As2 B5 P1 Sb2 (Imm2, #44) | HSE12s (remark: without LO-TO splitting) | highest optical phonon frequency at Γ 743 1/cm
CeFeGe3 (I4mm) | GGA-PBEsol (remark: without LO-TO splitting) | highest optical phonon frequency at Γ 333 1/cm
Si3 Sn1 (R-3m, #166), -3% biaxial strain in the (0001) plane | GGA-PBEsol (remark: without LO-TO splitting) | highest optical phonon frequency at Γ 480 1/cm
Cd1 Ga1 Sb1 Te1 (R3m, #160), +0.75% biaxial strain in the (0001) plane | r²SCAN (remark: without LO-TO splitting) | highest optical phonon frequency at Γ 202 1/cm
Cd1 Se3 Zn2 (P3m1, #156), at 1.5 GPa | HSE (remark: without LO-TO splitting) | highest optical phonon frequency at Γ 234 1/cm
Pd1 Pt1 Ti1 (P4/nmm, #129) | MACE-MPA-0 (machine-learned potential) (remark: without LO-TO splitting) | highest optical phonon frequency at Γ 219 1/cm
Sc2Te2Se (Cc) | GGA-PBEsol (remark: without LO-TO splitting) | highest optical phonon frequency at Γ 277 1/cm
LiO (P-6m2) | GGA-PBEsol (remark: without LO-TO splitting) | highest optical phonon frequency at Γ 839 1/cm [experimental value: LiO (P63/mmc): highest zone-centre phonon 790 cm⁻¹ (powder, Raman)]
Mn2 V1 (I4/mmm, #139) | r²SCAN (remark: without LO-TO splitting) | highest optical phonon frequency at Γ 356 1/cm
Au2 La1 Zn2 (I4/mmm, #139), +1.5% uniaxial strain along [001] | GGA-PBEsol (remark: without LO-TO splitting) | highest optical phonon frequency at Γ 163 1/cm
C5H3ClN2O2 (P1, #1) | rVV10 (remark: without LO-TO splitting) | highest optical phonon frequency at Γ 3133 1/cm
corundum V2O3, +1% biaxial strain in the (11-20) plane | GGA-PBEsol (remark: without LO-TO splitting) | highest optical phonon frequency at Γ 618 1/cm
As3 Ba1 W1 (C2/m, #12), at 1.5 GPa | GGA-PBEsol (remark: without LO-TO splitting) | highest optical phonon frequency at Γ 291 1/cm
Br2 Cl1 Rb3 (Cmcm, #63) | r²SCAN (remark: without LO-TO splitting) | highest optical phonon frequency at Γ 119 1/cm
B1 Hf1 Pt3 (Pm-3m, #221) | GGA-PBEsol (remark: without LO-TO splitting) | highest optical phonon frequency at Γ 507 1/cm
Bi2 K1 Mg4 Sb1 (P4/mmm, #123), +2.4% uniaxial strain along [001], other dimensions held | PET-OMAD-S (machine-learned potential) (remark: without LO-TO splitting) | highest optical phonon frequency at Γ 254 1/cm
Co1 Ga1 Ir1 Sc1 (F-43m, #216) | WC (remark: without LO-TO splitting) | highest optical phonon frequency at Γ 285 1/cm
NiAs-type ScTe | PET-OMAD-S (machine-learned potential) (remark: without LO-TO splitting) | highest optical phonon frequency at Γ 215 1/cm
La6 Mo1 O12 (R-3, #148) | r²SCAN (remark: without LO-TO splitting) | highest optical phonon frequency at Γ 722 1/cm
Ge1 Si2 W3 (P4/mmm, #123) | PET-MAD-S 1.6 (machine-learned potential) (remark: without LO-TO splitting) | highest optical phonon frequency at Γ 299 1/cm
As1 Ba2 O6 Ta1 (Fm-3m, #225) | MACE-MPA-0 (machine-learned potential) (remark: without LO-TO splitting) | highest optical phonon frequency at Γ 719 1/cm
In1 O4 Ta1 (C2/m, #12), +1.5% uniaxial strain along [010], other dimensions held | GGA-PBEsol (remark: without LO-TO splitting) | highest optical phonon frequency at Γ 888 1/cm [experimental value: unstrained In1 O4 Ta1 (P2/c): highest zone-centre phonon 829 cm⁻¹ (powder, Raman scattering)]
Pb7Sn3 (C2/m), +1% biaxial strain in the (001) plane | PET-OMAD-S (machine-learned potential) (remark: without LO-TO splitting) | highest optical phonon frequency at Γ 77 1/cm
Cd3 S1 Se3 Sn1 (R3m, #160) | PET-OMat-S (machine-learned potential) (remark: without LO-TO splitting) | highest optical phonon frequency at Γ 198 1/cm